Computed values

PET-OMAD-S+D3(BJ) (machine-learned potential) run on AgAlS₂ (silver aluminum sulfide) in No. 156, (112̄0) plane strained biaxially by -2.4% finished: volume = 17 Å³ per atom; vs experimental value: unstrained AgAlS2 (P3m1): volume 18.14 Å³/atom (diffraction)
DD-PBE0+SOC run on Cd₅S₂Se₂Te in No. 119 finished: calculated smallest direct gap = 1.157 eV
HSE06 run on TaV₅C₃ in No. 146, in the unit cell of TaNb₅C₃ finished: density of states within about 0.2 eV of the Fermi level = 0.506 states/eV per atom
r2SCAN run on ScZr₃ in No. 187 finished: volume = 24 Å³ per atom
PBEsol run on W₃VC₂N₂ in No. 166 finished: bulk modulus = 371 GPa
PBEsol run on CdZn₂Te₃ in No. 9, (001) plane strained biaxially by +1.5% finished: energy relative to the unstrained cell = 3.790 meV/atom, mean in-plane stress, positive in tension = 1.332 GPa
PBEsol+DMFT run on FeGe₂ (iron digermanide) in No. 140, uniaxially strained by -2.4% along [001], zero transverse strain finished: calculated band gap = 0.0 eV; vs experimental value: unstrained FeGe2 (I4/mcm): band gap 0 eV (metallic, no gap)
r2SCAN+D3(BJ) run on P₂Se₃ (diphosphorus triselenide) in No. 164, in the unit cell of As₂Se₃ (remark: without LO-TO splitting) finished: highest zone-center phonon = 336 cm⁻¹